DFT results

* orthorhombic barium titanium niobium oxide (Ba₆Ti₄Nb₄O₁₉) (space group Fmm2, No. 42), (100) surface plane: RPBE adsorption energy of O by RPBE 2.51 eV, adsorption energy of H2O by RPBE -0.43 eV, adsorption energy of O less that of H2O by RPBE 2.94 eV
* trigonal Hf₅Zr₃As₂N₈Te₂ (space group P3m1, No. 156): r2SCAN net moment 0.00 μB per atom
* cubic palladium gallium germanide (PdGaGe) (space group F4̄3m, No. 216): r2SCAN net moment 0.00 μB per atom
* monoclinic intermetallic Zr₂Ni₂Cu₅ (space group C2/m, No. 12): r2SCAN mean linear thermal expansion at 300 K in the full quasi-harmonic approximation by r2SCAN 12.3 10⁻⁶/K, share of the positive part of the expansion at 300 K that modes with a negative Grüneisen parameter cancel, by r2SCAN 0.00 %
* Pt3Te8 (space group R-3), (11-20) surface, another cut: r2SCAN surface energy 0.29 J/m²
* beta-CuSCN (space group P6₃mc, No. 186): HSE06 computed band gap 3.20 eV [experiment: band gap 3.6 eV]
* orthorhombic platinum germanide (Pt₁₇Ge₉) (space group Amm2, No. 38), (111) surface plane: r2SCAN surface energy 1.26 J/m²
* NaAlGeTe4 (space group I-4): DD-RSH-CAM with spin-orbit coupling computed band gap 1.73 eV
* Lu8InAl7O24 (space group P-1): PBE0 energy of formation -3.32 eV per atom
* monoclinic cesium gallium telluride (CsGaTe₂) (space group C2/c, No. 15): r2SCAN+rVV10 bulk modulus 14 GPa
* Hf2ZnBi2 (space group I4/mmm): r2SCAN+rVV10 volume 24.0 Å³ per atom
* monoclinic Bi₄Se₅S (space group C2/m, No. 12), temperature: 300: PET-MAD, anharmonic (SCPH), on a structure that the potential relaxed and DFT didn't lowest static frequency in the superlattice at 300 K by SCPH in a learned potential 10 cm⁻¹, static frequency of the softest mode that doubles the cell at 300 K by SCPH in a learned potential 15 cm⁻¹, static frequency of the lowest optical mode at Γ, if it's polar, at 300 K by SCPH in a learned potential 22 cm⁻¹, anharmonicity σ, with zero-point motion, at 300 K by SCPH in a learned potential 0.36, vibrational free energy at 300 K by SCPH in a learned potential -69.0 meV per atom, temperature from which it is stable by SCPH in a learned potential 40 K
* rhombohedral barium tantalum oxide (Ba₆Ta₅O₁₈) (space group R3̄m, No. 166), (0001) surface plane: r2SCAN adsorption energy of whole H2 in r2SCAN -0.10 eV
* tetragonal Zr₄SeS (space group P4mm, No. 99): r2SCAN shear modulus 50 GPa, Young's modulus 128 GPa
* orthorhombic cesium zirconium telluride (CsZr₄Te₂) (space group Cmcm, No. 63): rev-vdW-DF2 net moment 0.00 μB per atom
* monoclinic Hf₂ZrCN₂ (space group C2/c, No. 15): r2SCAN energy of formation -1.68 eV per atom